crystal & space group & system & method & remark & result & expt. \\
\hline
cubic LuH$_{2}$ & - & under biaxial strain of -0.75% in the (110) plane & r2SCAN meta-GGA & - & computed band gap 0.00 eV & unstrained LuH2 (cubic fluorite, Fm-3m): band gap = 0 eV (metallic, no gap) \\
CaRuO$_{2}$S & P4/mmm, No. 123 & lattice parameters set to SrRuO$_{2}$S values & r2SCAN meta-GGA & - & density of states within about 0.2 eV of the Fermi level 0.727 states/eV per atom; spin polarisation near the Fermi level 28.20 % & - \\
WGeO$_{4}$ & Pnna, No. 52 & under biaxial strain of +1% in the (010) plane, other dimensions fixed & r2SCAN meta-GGA & - & mean distance to the nearest neighbour 1.864 Å; shortest distance from W to its first shell of neighbours 1.803 Å; longest distance from W to its first shell of neighbours 2.120 Å & - \\
HfZrO$_{4}$ & Cmmm, No. 65 & - & SCAN & doubtful: it includes the strain energy of another functional's geometry & energy relative to the C2/m structure 10.76 meV/atom & - \\
SiGe & Pmm2, No. 25 & under biaxial strain of +3% in the (001) plane, other dimensions fixed & Tersoff (force field) & without LO-TO splitting & top optical phonon 464 cm⁻¹ & Si0.5Ge0.5 (diamond-type random alloy, Fd-3m): highest zone-centre phonon = 490 cm⁻¹ (film, 300 K, Raman scattering) \\
B2 MgAu & Pm-3m, No. 221 & - & r2SCAN meta-GGA & - & density of states within about 0.2 eV of the Fermi level 0.269 states/eV per atom; mean Fermi velocity 14.05 10⁵ m/s & - \\
γ-Fe & - & - & DFT (PBE) & not the ground state & volume 10.7 Å³ per atom & volume = 11.58 Å³/atom (diffraction) \\
Sc2GeHfO6 & R-3 & at 3 GPa & DFT (PBEsol) & - & hole mass (harmonic mean over directions) 1.200 m_e & - \\
W4S5Se3 & Pm & +3% biaxial strain in the (001) plane & r²SCAN+D3(BJ) & - & mean electron mass 0.42 electron masses & - \\
HfMoCN & R3m & - & DFT (PBEsol) & - & computed band gap 0.00 eV & - \\
BaPbTi2O6 & Fm-3m & - & DFT (PBE) & - & density 6.949 g/cm³; mean distance to the nearest neighbour 2.166 Å; lattice constant a 8.003 Å; mean distance from the Pb site to its 12 nearest neighbours 2.829 Å & - \\
LaBiAl$_{2}$O$_{6}$ & R32, No. 155 & under biaxial strain of +2% in the (0001) plane, other dimensions fixed & r²SCAN+D3(BJ)-ATM & - & energy relative to the unstrained cell 13.17 meV/atom; mean in-plane stress, positive in tension 9.391 GPa & - \\
GaAlP2 & F-43m & - & MACE-MPA-0 (machine-learned potential) & - & volume 20.8 Å³ per atom & - \\
ScGe$_{2}$SbTe$_{5}$ & P3m1, No. 156 & under biaxial strain of -2% in the (0001) plane & DFT-LDA & doubtful: the gap is so narrow that the bands may be crossed or inverted & computed band gap 0.14 eV & - \\
BaSrTi$_{2}$O$_{6}$ & Fm-3m, No. 225 & - & DFT (PBEsol) & - & computed band gap 1.80 eV & Ba0.5Sr0.5TiO3 (alloy, Pm-3m): optical gap = 3.96 eV (film) \\
GeSi$_{7}$ & Cmm2, No. 35 & 4.5 GPa & PET-OMAD-S (machine-learned potential) & without LO-TO splitting & top optical phonon 541 cm⁻¹ & - \\